Simulation summary

According to DFT (r2SCAN), zincblende HgSe (space group F4̄3m) has a lattice constant a of 6.193 Å, a density of 7.818 g/cm³ and a mean distance to the nearest neighbour of 2.682 Å. Experiment gives it a = 6.084 Å (zincblende, 298 K) and a density of 8.39 g/cm³ (tiemannite).
At the DFT (r2SCAN) level, Mg1 O5 Zn4 (space group R3̄m) ((0001) plane strained biaxially by -0.5%) shows a lattice constant a of 2.999 Å, a lattice constant c of 37.01 Å, a density of 6.321 g/cm³, a mean distance to the nearest neighbour of 2.120 Å, a shortest distance from Zn to its first shell of neighbours of 2.131 Å and a longest distance from Zn to its first shell of neighbours of 2.141 Å.
According to DFT (PBE), Ge3 N8 Si3 (space group Pm) (under biaxial strain of +1.6% in the (001) plane, other dimensions fixed) has a calculated band gap of 2.7 eV.
At the DFT (PBEsol) level, Hf1 O8 V1 Zr2 (space group I4̄2m) shows a magnetic moment of 0.1 μB/atom.
According to hybrid DFT (HSE06), Al4 As3 Sb1 (space group Pmm2) has a calculated smallest direct gap of 1.584 eV.
According to MACE-MPA-0 (machine-learned potential), Nb1 Sc1 Sn4 (space group I422) has a formation energy of -0.2 eV/atom.
According to SevenNet-l3i5 (machine-learned potential), ZrWAlC (space group P-6m2) has a volume of 15 Å³/atom.
At the MACE-MPA-0 (machine-learned potential) level, Ba1 O9 Sr2 Ti3 (space group Cmmm) (remark: without LO-TO splitting) shows a highest zone-center phonon of 763 cm-1.
According to Tersoff (force field), Ge2 Si1 (space group P3m1) ((0001) plane strained biaxially by +4.5%) has a volume of 23 Å³/atom.
According to DFT (PBEsol), Cd1 F3 H3 Si1 (space group Pmmm) has a formation energy of -1.2 eV/atom.
According to r2SCAN+rVV10, Ga1 In1 Se2 (space group P3̄m1) (remark: without LO-TO splitting) has a highest zone-center phonon of 273 cm-1.
According to MACE-MPA-0 (machine-learned potential), HgPbSTe (space group P3m1) has a formation energy of -0.3 eV/atom.
At the DFT (PBEsol) level, Cd1 O2 Sn1 (space group P4mm) (with the lattice vectors of SnMgO₂) (remark: doubtful) shows a hole mass (harmonic mean over directions) of 1.027 m_e.
According to DFT (PBEsol), Te5 Tl2 (space group I4/m) has an elastic constant C44 of 2.95 GPa and a Poisson's ratio (Hill average) of 0.310.
According to MACE-MPA-0+D3(BJ) (machine-learned potential), Ba2AlTaO6 (space group Fm-3m) has a lowest optical phonon at the zone centre (negative if imaginary) of 137.0 cm⁻¹.
According to GW (G0W0 from PBE), In2AlN3 (space group P-3m1) (at 4 GPa) has a calculated band gap of 1.8 eV.
According to DFT (PBE), I1 Mn1 P1 Zn1 (space group Cm) has a calculated band gap of 0.0 eV.
At the DFT (PBE) level, Mn1 O4 Ru1 (space group Cmmm) (remark: doubtful) shows a lattice constant a of 6.342 Å, a lattice constant b of 6.412 Å, a lattice constant c of 2.982 Å, a density of 6.026 g/cm³ and a mean distance to the nearest neighbour of 1.921 Å.
At the DFT (PBEsol) level, HfGeO4 (space group I41/a) (remark: doubtful: it includes the strain energy of another functional's geometry) shows a formation energy of -2.7 eV/atom.
At the SevenNet-l3i5 (machine-learned potential) level, Li2 Lu1 (space group Fd3̄m) shows a bulk modulus of 30 GPa.
According to PBE+D3(BJ), Al1 Cl3 (space group C2/m) has a lattice constant a of 5.932 Å, a lattice constant b of 10.27 Å, a lattice constant c of 6.155 Å, a density of 2.489 g/cm³, a mean distance to the nearest neighbour of 2.329 Å and a β of the conventional cell of 108.3 °. As measured, it has a = 5.914, b = 10.234, c = 6.148 Å (diffraction structure refinement, on the paper's own axes) and a density of 2.44 g/cm³ (288 to 298 K).
According to PET-OMAD-S (machine-learned potential), Cu5 Pd1 (space group C2/m) (under biaxial strain of +1.6% in the (010) plane, other dimensions fixed) has an energy relative to the unstrained cell of 6.522 meV/atom and a mean in-plane stress, positive in tension of 5.303 GPa.
According to DFT (r2SCAN), Mn2 Na1 O3 (space group R3̄m) has a magnetic moment of 1.3 μB/atom.
At the MEAM (force field) level, C (space group Fd3̄m) ((001) plane strained biaxially by -1%) shows an energy relative to the unstrained cell of 2.183 meV/atom and a mean in-plane stress, positive in tension of -6.253 GPa.